Simulation summary

Mg2MnSbO6 (P21/m, #11) | r2SCAN+U | hydrostatic pressure coefficient of the energy gap -10.8 meV/GPa | computed dE_g/d ln V 1.78 eV | normalized volume derivative of the magnetic moment, (V/M)(dM/dV) 0.23 | modulus of hydrostatic compression 164 GPa
Ag2CdSiTeS3 (Cm) | r2SCAN | hydrostatic pressure coefficient of the energy gap 37.4 meV/GPa | computed dE_g/d ln V -1.94 eV | computed aV (lowest direct gap) -2.05 eV | modulus of hydrostatic compression 52.0 GPa
KMnP (P4/nmm, #129) | r2SCAN | hydrostatic pressure coefficient of the energy gap -47.2 meV/GPa | computed dE_g/d ln V 1.40 eV | normalized volume derivative of the magnetic moment, (V/M)(dM/dV) 0.20 | modulus of hydrostatic compression 29.7 GPa
RbReO4 (I41/a) | r2SCAN | hydrostatic pressure coefficient of the energy gap -36.3 meV/GPa | computed dE_g/d ln V 0.81 eV | computed aV (lowest direct gap) 0.81 eV | modulus of hydrostatic compression 22.4 GPa [measured: bulk modulus 19.5 GPa (synchrotron powder XRD in a diamond-anvil cell)]
YScF6 (Fm-3m, #225) | r2SCAN | hydrostatic pressure coefficient of the energy gap 67.9 meV/GPa | computed dE_g/d ln V -5.91 eV | computed aV (lowest direct gap) -5.91 eV | modulus of hydrostatic compression 87.0 GPa
C12H16K2N12O16Zn (C2/m, #12) | r2SCAN+rVV10 | hydrostatic pressure coefficient of the energy gap -45.0 meV/GPa | computed dE_g/d ln V 1.23 eV | computed aV (lowest direct gap) 0.81 eV | modulus of hydrostatic compression 27.3 GPa
W(BO3)2 (C2/m, #12) | r2SCAN+rVV10 | hydrostatic pressure coefficient of the energy gap 46.7 meV/GPa | computed dE_g/d ln V -1.30 eV | computed aV (lowest direct gap) -1.30 eV | modulus of hydrostatic compression 27.7 GPa
SrTeS3 (P212121) | r2SCAN+rVV10 | hydrostatic pressure coefficient of the energy gap -168 meV/GPa | computed dE_g/d ln V 5.27 eV | computed aV (lowest direct gap) 4.19 eV | modulus of hydrostatic compression 31.4 GPa
CsN3S2O4 (P21/c, #14) | r2SCAN | hydrostatic pressure coefficient of the energy gap -27.5 meV/GPa | computed dE_g/d ln V 0.33 eV | computed aV (lowest direct gap) 0.17 eV | modulus of hydrostatic compression 12.2 GPa
Na(CH4ON2)Cl·H2O (C2, #5) | r2SCAN+rVV10 | hydrostatic pressure coefficient of the energy gap 82.8 meV/GPa | computed dE_g/d ln V -1.52 eV | computed aV (lowest direct gap) -3.18 eV | modulus of hydrostatic compression 18.3 GPa
FeGa2SnO6 (P1, #1) | r2SCAN+U | hydrostatic pressure coefficient of the energy gap 20.7 meV/GPa | computed dE_g/d ln V -3.92 eV | computed aV (lowest direct gap) -3.99 eV | normalized volume derivative of the magnetic moment, (V/M)(dM/dV) 0.00 | modulus of hydrostatic compression 189 GPa
CaAgScTe3 (C2/m, #12) | r2SCAN+rVV10 | hydrostatic pressure coefficient of the energy gap -47.8 meV/GPa | computed dE_g/d ln V 2.34 eV | computed aV (lowest direct gap) 1.76 eV | modulus of hydrostatic compression 48.9 GPa
ZnIn2CrO6 (P1, #1) | r2SCAN+U | hydrostatic pressure coefficient of the energy gap -10.7 meV/GPa | computed dE_g/d ln V 1.52 eV | normalized volume derivative of the magnetic moment, (V/M)(dM/dV) 0.28 | modulus of hydrostatic compression 142 GPa
Ba2InO3Br (P4/nmm) | r2SCAN | hydrostatic pressure coefficient of the energy gap 58.5 meV/GPa | computed dE_g/d ln V -2.93 eV | modulus of hydrostatic compression 50.1 GPa
SrNb8O14 (Pbam) | r2SCAN | hydrostatic pressure coefficient of the energy gap 6.2 meV/GPa | computed dE_g/d ln V -1.16 eV | computed aV (lowest direct gap) -1.46 eV | modulus of hydrostatic compression 186 GPa
C10H8I3N2Sb (P-1) | r2SCAN+rVV10 | hydrostatic pressure coefficient of the energy gap -181 meV/GPa | computed dE_g/d ln V 2.16 eV | computed aV (lowest direct gap) 1.86 eV | modulus of hydrostatic compression 11.9 GPa